PBEsol+DMFT at 600 K with a fixed double counting, paramagnetic predicts that Fe4Pt [I4/m] has a paramagnet's gap by DMFT of 0.0 eV, a largest instantaneous local moment along one axis by DMFT of 2.60 μB and a paramagnet's largest lasting local moment along one axis by DMFT of 2.24 μB.

PBEsol+DMFT at 600 K with a fixed double counting, paramagnetic predicts that Hf2Ni2Si3 [Cmcm] has a paramagnet's gap by DMFT of 0.0 eV, a mass enhancement by DMFT of 1.11, an electronic heat capacity coefficient γ by DMFT, per formula unit of 6.5 mJ/(mol K²), a largest instantaneous local moment along one axis by DMFT of 0.99 μB and a paramagnet's largest lasting local moment along one axis by DMFT of 0.05 μB.

PBEsol+DMFT at 600 K with a fixed double counting, paramagnetic gives MnP-type FeAs [Pnma] a paramagnet's gap by DMFT of 0.0 eV, a mass enhancement by DMFT of 2.00, an electronic heat capacity coefficient γ by DMFT, per formula unit of 16.7 mJ/(mol K²), a largest instantaneous local moment along one axis by DMFT of 1.85 μB and a paramagnet's largest lasting local moment along one axis by DMFT of 0.71 μB. When it is measured, the band gap is 0 eV (metallic, no gap).

r2SCAN+DMFT at 600 K with a fixed double counting, paramagnetic gives Ti10Sn3Sb3 [P-62m] a paramagnet's gap by DMFT of 0.0 eV, a mass enhancement by DMFT of 1.31, an electronic heat capacity coefficient γ by DMFT, per formula unit of 63.0 mJ/(mol K²), an instantaneous local moment by DMFT of 1.654 μB and a lasting local moment by DMFT of 0.28 μB.

PBEsol+DMFT at 600 K with a fixed double counting, paramagnetic predicts that CoNi3 [P63/mmc] has a paramagnet's gap by DMFT of 0.0 eV, a mass enhancement by DMFT of 2.37, an electronic heat capacity coefficient γ by DMFT, per formula unit of 88.0 mJ/(mol K²), a largest instantaneous local moment along one axis by DMFT of 1.74 μB and a paramagnet's largest lasting local moment along one axis by DMFT of 1.24 μB.

r2SCAN+DMFT at 600 K with a fixed double counting, paramagnetic gives L12 Ni3Ge (double counting: fixed, bands: r2scan, kelvin: 600) a paramagnet's gap by DMFT of 0.0 eV, a paramagnet's largest lasting local moment along one axis by DMFT of 0.08 μB and a largest instantaneous local moment along one axis by DMFT of 0.99 μB.

PBEsol+DMFT at 600 K with a fixed double counting, paramagnetic gives Ti4NbC4 [I4/m] a paramagnet's gap by DMFT of 0.0 eV, a mass enhancement by DMFT of 1.11, an electronic heat capacity coefficient γ by DMFT, per formula unit of 10.4 mJ/(mol K²), a largest instantaneous local moment along one axis by DMFT of 1.69 μB and a paramagnet's largest lasting local moment along one axis by DMFT of 0.10 μB.

PBEsol+DMFT at 600 K with a fixed double counting, paramagnetic gives HfFeAl [Amm2] a paramagnet's gap by DMFT of 0.0 eV, a mass enhancement by DMFT of 2.35, an electronic heat capacity coefficient γ by DMFT, per formula unit of 32.3 mJ/(mol K²), a largest instantaneous local moment along one axis by DMFT of 2.09 μB and a lasting local moment by DMFT of 1.18 μB.